Simulation summary

## trigonal selenium (No. 154)
DFT-LDA results
volume: 23.5 Å³ per atom
measured: volume 27.26 Å³/atom (diffraction)

## ordered ZnS0.5Se0.5 (No. 31), -0.8% biaxial strain in the (010) plane
GGA-PBEsol results
volume: 20.5 Å³ per atom